Simulation summary

Formula; Space group; Case; Theory; Remark; Result; lab value
BaSrZn2Ge2; P-6m2, hexagonal; -; PBE; -; ΔE_f -0.5 eV atom⁻¹; -
trigonal Se; P3221; at 1 GPa; LDA; doubtful: the gap is so narrow that the bands may be crossed or inverted; calculated minimum direct band gap 0.145 eV; Se (P3221) at ambient pressure: smallest direct gap 1.95 eV (at an unstated temperature)
In2GaAlO6; P-6m2, hexagonal; -; PBEsol; -; calculated minimum direct band gap 1.841 eV; -
LiBiSn2O6; P4/mmm; -; r2SCAN; -; calculated minimum direct band gap 3.653 eV; -
AgSn2As2; R-3m, rhombohedral; -; PET-MAD-S 1.6 (machine-learned potential); -; ΔE_f 0.0 eV atom⁻¹; -
MnCoNi6; R-3m, rhombohedral; pressurized to 4 GPa; PBEsol; -; "mean density of states in a window of roughly ±0.2 eV centred on E_F 1.351 states/eV per atom; degree of spin polarisation around E_F -31.44 %; maximum site-projected spin moment 3.047 μ_B"; -
Hf3TiO8; I-42m; -; PBE; -; direction-averaged hole mass m_h (harmonic mean) 1.651 m_e; -
AlSb; P4/nmm; -; rev-vdW-DF2; -; ΔE_f 0.2 eV atom⁻¹; AlSb (zincblende, F-43m): formation enthalpy -0.261 eV/atom (298.15 K)
Sr2HfSnO6; P4/m, tetragonal; -; MACE-MPA-0 (machine-learned potential); -; mean atomic volume 14 Å^3/atom; -
FeCoPd; Imm2, orthorhombic; -; PBEsol; -; mean atomic volume 12 Å^3/atom; -
cesium hexachlororuthenate (Cs2RuCl6); Fm-3m, cubic; [001] axis strained uniaxially by -0.75%; CHGNet 0.3.0 (machine-learned potential); -; "strain energy E_s 0.043 meV/atom; uniaxial stress σ (positive in tension) -0.049 GPa"; -
Li5FeGe2O8; C2; -; PBE+U; -; ΔE_f -2.2 eV atom⁻¹; -
MoNbN; P3m1, trigonal; with the lattice vectors of TaNbN; PBEsol; -; "average nearest-neighbor distance 2.133 Å; ⟨d⟩ from the Mo site to its 3 NNs 2.119 Å"; -
V2O5; I4/mmm; on the lattice of Ta2O5; rev-vdW-DF2; -; mean density of states in a window of roughly ±0.2 eV centred on E_F 0.419 states/eV per atom; -
Ge2NPO; Cc, monoclinic; (001) plane strained biaxially by +3.6%; PBEsol; -; electron effective mass 0.27 m_e; -
Sc2Al3BN6; P3m1, trigonal; -; PBE; -; "lattice constant a 3.178 Å; c-axis length 15.36 Å; mass per unit volume 3.284 g/cm^3; average nearest-neighbor distance 1.860 Å"; -
molybdenum(IV) sulfide (MoS2); -; free-standing 2D crystal; r2SCAN; without LO-TO splitting; highest phonon wavenumber at q = 0 (without LO–TO splitting) 470 cm^-1; -
PbSiGe2; P-4m2, tetragonal; [110] axis strained uniaxially by -0.5%; AM05; -; calculated band gap E_g 0.0 eV; -
In8SeSTe6; Cmm2, orthorhombic; [001] axis strained uniaxially by +1%; PET-MAD-S 1.6 (machine-learned potential); -; mean atomic volume 32 Å^3/atom; -
InGa2N3; P3m1; -; PBEsol; -; "lattice constant a 3.293 Å; c-axis length 16.23 Å; mass per unit volume 6.458 g/cm^3; average nearest-neighbor distance 1.982 Å"; -
WAsBr; -; sheet, +1% biaxial strain in its plane; rev-vdW-DF2; -; E_vac − E_F 4.5 eV; -
B4NP3; Pmm2, orthorhombic; -; PBE+D3; -; electron effective mass 0.38 m_e; -
VHfCN; R3m; -; SevenNet-l3i5 (machine-learned potential); -; ΔE_f -1.1 eV atom⁻¹; -
Ba2SrHf3O9; P4/mmm; -; PBE+U; -; electron effective mass 0.49 m_e; -
SnGe9; Imm2, orthorhombic; uniaxial [100] strain of +2.25%, laterally clamped; GFN1-xTB (tight binding); -; "strain energy E_s 4.240 meV/atom; uniaxial stress σ (positive in tension) 2.278 GPa"; -
CdCl2; R-3m; -; rVV10; -; bulk modulus B_0 25 GPa; -
Pb2Sn2N3F3; Pmmm; -; SevenNet-l3i5 (machine-learned potential); -; mean atomic volume 15 Å^3/atom; -
TiVMnFe; P4mm; at 5 GPa; WC; doubtful: the average over energy may be far from the value at the Fermi level itself, and can even change the other way; mean density of states in a window of roughly ±0.2 eV centred on E_F 0.281 states/eV per atom; -
zinc blende cuprous bromide; -; (001) plane strained biaxially by +1%; PET-OMAD-S (machine-learned potential); -; frequency of the lowest Γ-point optical mode (negative values denote imaginary frequencies) 137.8 cm^-1; -
AuCu3-type YTl3; Pm-3m; -; PBEsol; doubtful; mean density of states in a window of roughly ±0.2 eV centred on E_F 0.447 states/eV per atom; -
MoCrO6; Amm2, orthorhombic; +1.5% (001) biaxial strain, out-of-plane dimension fixed; r2SCAN; -; "average nearest-neighbor distance 1.690 Å; smallest first-neighbour distance of chromium 1.592 Å; maximum first-shell Cr–neighbour separation r_max 1.786 Å"; -
CaSe2; I4/mmm, tetragonal; [001] axis strained uniaxially by +3%; PBE+D3(BJ); -; "strain energy E_s 2.573 meV/atom; uniaxial stress σ (positive in tension) 1.061 GPa"; -